In2SeS [R3m]; DFT (LDA); enthalpy of formation -0.6 eV per atom
trigonal ordered Cd$_{0.5}$Hg$_{0.5}$Se [P3m1]; DFT-PBEsol; G$_{Hill}$ 14.03 GPa; isotropic Young's modulus in the Voigt–Reuss–Hill (VRH) scheme 38.59 GPa; C$_{11}$ 71.57 GPa; C$_{12}$ 45.22 GPa; C$_{13}$ 37.13 GPa; C$_{33}$ 81.42 GPa
trigonal AlAg [P3m1]; DFT-r2SCAN; bulk resistivity at room temperature 9 uOhm cm
trigonal ScGaAlN$_3$ [P3m1]; PBE0; computed direct band gap 4.084 eV
zinc blende ZnS [F-43m], at 1.5 GPa; WC; atomic volume 19 Å³/atom [experiment: ZnS (F-43m) at ambient pressure: volume 19.84 Å³/atom (diffraction)]
B2 ScAg; PET-OMAD-S (machine-learned potential); longitudinal acoustic velocity (polycrystalline average) 4.420 km s⁻¹; shear sound speed (polycrystalline) 2.213 km s⁻¹; elastic Debye temperature θ$_D$ 275.4 K
cubic Li$_2$AgPb [F-43m]; PET-OMAD-S (machine-learned potential); bulk modulus K 44 GPa
Ca2BeN2 [I4/mmm]; HSE06@PBE; computed band gap 2.2 eV
B1 PbSe, at 8 GPa; DFT-PBEsol (remark: without LO-TO splitting); maximum zone-center phonon frequency (no LO-TO splitting) 99 cm^-1 [experiment: PbSe (Fm-3m) at ambient pressure: zone-centre TO phonon 44 cm⁻¹ (300 K)]
tetragonal ordered Sc$_{0.75}$Al$_{0.25}$N [I4/mmm]; DFT-PBEsol (remark: doubtful); lowest optical-branch frequency at the BZ center (negative for an imaginary mode) 91.78 cm^-1
bcc Nb, at 8 GPa; vdW-DF-cx; DOS near E$_F$ (about ±0.2 eV) 1.478 states/eV per atom; mean Fermi velocity ⟨v$_F$⟩ 5.798 10⁵ m/s
Cd2ZnSe3 [I-4m2]; PET-OMAD-S (machine-learned potential); bulk modulus K 55 GPa